First-principles data

[DFT-LDA] NbSe2, arsenic substitutional on selenium in a sheet, 4.17% As-doped, at an in-plane biaxial strain of -0.75%: thickness d from the bottommost to the topmost atom = 3.481 Å, ⟨d_NN⟩ (dopant site, 3-fold coordination) = 2.580 Å, relative change in area per atom = 0.000 %
[GGA-PBE] CdMgO2 [R-3m]: enthalpy of formation = -1.8 eV/atom
[HSE06@PBE] In3Ga3Se4Te2 [Cm], 2D sheet, thickness 1 layer: E_vac − E_VBM = 5.9 eV
[DFT-LDA] Ag2CuAl2 [Immm], neutral copper-site vacancy, 35-site supercell: DOS near E_F (about ±0.4 eV) = 0.314 states/eV per atom
[MACE-MPA-0 (machine-learned potential)] CoFe [P21/m], (010) surface plane, thickness t = 16.0 Å: surface energy γ = 2.4 J m⁻²
[PET-OMat-S (machine-learned potential)] W3Ni [Pm-3m], (111) surface, 6.7 Å film: surface energy γ = 2.8 J m⁻²
[revPBE] Hf2P2S [P-3m1], (11-20) surface plane, thickness t = 7.5 Å: electron work function = 4.1 eV
[SCAN] BaSrTiPbO6 [Cm] (remark: doubtful): hole effective mass m_h* harmonically averaged over directions = 2.180 m_0
[GGA-PBEsol] shandite-type Ni3Sn2S2 [R-3m] (remark: doubtful): DOS near E_F (about ±0.4 eV) = 0.484 states/eV per atom
[rSCAN] Al2PAs [Pm], neutral phosphorus-site vacancy (site 1 of 3), relative to the pure elements, supercell of 24 atoms (remark: doubtful: it includes the strain energy of another functional's geometry): formation energy E_f = 4.6 eV
[HSE06@PBE] SnS2 [Fd-3m], (001) surface plane, thickness t = 10.4 Å: E_vac − E_CBM = 4.8 eV [experiment: SnS2 (2H polytype, hexagonal layered, P-3m1): electron affinity 4.16 eV (single crystal, (001) face, 300 K, IPES and XPS secondary electron cut-off)]
[MACE-MPA-0+D3(BJ) (machine-learned potential)] In4N2PAs [I-42m], neutral arsenic antisite on the phosphorus site, relative to the pure elements, supercell of 32 atoms: formation energy E_f = 0.2 eV